DFT results

According to r2SCAN+rVV10, α-strontium metasilicate [C2/c, no. 15] has a shear modulus of 45 GPa and a Young's modulus of 115 GPa. At the r2SCAN+rVV10 level, orthorhombic lanthanum tantalate shows a formation energy of -3.56 eV/atom. At the r2SCAN meta-GGA level, Mg2Al4Si5O18 [Cccm] shows a formation energy of -3.14 eV/atom. In the lab, it shows a formation enthalpy of -9158.7 kJ/mol, or -3.2732 eV/atom (cordierite, 298 K, assessed for consistency with phase equilibria). According to r2SCAN meta-GGA, AlIn2N3 [P63mc, no. 186] has a volume of 13.8 Å³/atom. At the r2SCAN+U level, the TiNiTeO6 (210) surface [P42nm, no. 102] (remark: may be polar) shows a surface energy of 1.36 J/m2. At the r2SCAN+U level, TlRbTe [Pnma, no. 62] shows a density of 5.66 g/cm³ and an energy above competing phases of -30 meV/atom. At the r2SCAN meta-GGA level, the InSc2S (10-14) surface [R-3m, no. 166] shows a work function of 3.41 eV. At the PBEsol+DMFT at 600 K, paramagnetic level, BiMnO3 [Pnma] (double counting: following, kelvin: 600) shows a paramagnet's gap by DMFT of 0.0 eV, a paramagnet's largest lasting local moment along one axis by DMFT of 3.89 μB and a largest instantaneous local moment along one axis by DMFT of 4.01 μB. When BiMnO3 (monoclinic distorted perovskite, C2/c) is measured, the band gap is 0.9 eV (powder, soft X-ray emission and absorption). At the r2SCAN meta-GGA level, AgHf [P4/nmm, no. 129] shows a volume of 19.3 Å³/atom. According to r2SCAN meta-GGA, LaCa3 [P4/nmm, no. 129] has a formation energy of 0.01 eV/atom. According to r2SCAN meta-GGA, PdCrO2 [R-3m] has a mean absorption of a small sphere in water from 400 to 700 nm of 17.1 μm² per μm³. At the r2SCAN meta-GGA level, Cu3Au-type Zn3Mn shows a volume of 13.8 Å³/atom. In experiments on it, the volume is 14.38 Å³/atom (diffraction).